Calculated properties

| Formula | Symmetry | Case | Functional | Remark | Bulk modulus [GPa] | measured |
|---|---|---|---|---|---|---|
| Al2 Ga1 In1 O6 | P-3m1 | - | SevenNet-l3i5 (machine-learned potential) | - | 191 | - |
| rutile SnO2 | P42/mnm | - | r2SCAN meta-GGA | - | 207 | bulk modulus 212.31 GPa (rutile, 298 K, adiabatic, Hill average from single-crystal constants, ultrasonic pulse) |
| indium nitride (InN) | - | at a pressure of 3 GPa | GFN1-xTB (tight binding) | - | 90 | InN (wurtzite, P63mc) at ambient pressure: bulk modulus 139 GPa (X-ray) |
| S8 Sn3 Ti1 | R-3m | - | MACE-MPA-0 (machine-learned potential) | - | 48 | - |
| Ge1 Pt2 Si1 Ti2 | P-4m2 | - | GGA-PBEsol | - | 174 | - |
| Ga1 O6 Sr2 V1 | Fm-3m | - | CHGNet 0.3.0 (machine-learned potential) | - | 139 | - |
| Sc5VN6 | P-3m1 | - | PET-OMat-S (machine-learned potential) | - | 199 | - |
| HfSSe | P3m1 | - | DFT-LDA | - | 40 | - |
| O4 Ru1 Ta1 | Cmmm | - | PET-OMat-S (machine-learned potential) | - | 215 | - |
| Hg1 S1 Te1 Zn1 | R3m | - | PET-OMat-S (machine-learned potential) | - | 42 | - |
| TiWAl2Co2 | C2221 | - | PET-OMat-S (machine-learned potential) | - | 172 | - |
| vanadium dioxide(R) | - | - | CHGNet 0.3.0 (machine-learned potential) | doubtful: it relaxed to a cell whose proportions differ from the given one's by over 8% | 208 | VO2 (monoclinic M1, P21/c): bulk modulus 194 GPa (single crystal, 300 K, single-crystal XRD equation of state) |
| Ag1 Mg1 P1 | Pnma | - | GGA-PBE | - | 78 | - |
| As3 Ga8 P5 | Pm | - | GFN1-xTB (tight binding) | - | 65 | - |
| W2V2Ge3Si5 | Pm | - | SevenNet-0 (machine-learned potential) | - | 188 | - |
| potassium chloride (KCl) | - | - | PBE+D3 | - | 15 | bulk modulus 17.35 GPa (295 K, isothermal) |
| Co6 Ge1 Si1 | P4/mmm | - | PET-OMat-S (machine-learned potential) | - | 167 | - |
| Nb1 Ta1 | Pm-3m | - | DFT-LDA | - | 206 | - |
| Ir1 Ta2 | I4/mcm | - | GGA-PBE | - | 243 | - |
| wurtzite indium arsenide | P63mc | - | SevenNet-l3i5 (machine-learned potential) | - | 50 | InAs (F-43m): bulk modulus 58 GPa (300 K) |
| lonsdaleite (C) | P63/mmc | - | PET-OMat-S (machine-learned potential) | - | 426 | C (diamond, Fd-3m): bulk modulus 443 GPa |
| Li3As | P63/mmc | - | WC | - | 38 | - |
| Al4 As2 P1 Sb1 | Aem2 | - | PET-MAD-S 1.6+D3(BJ) (machine-learned potential) | - | 66 | - |
| Al4 Co1 Ni2 Ti1 | Pmmm | - | SevenNet-l3i5 (machine-learned potential) | - | 151 | - |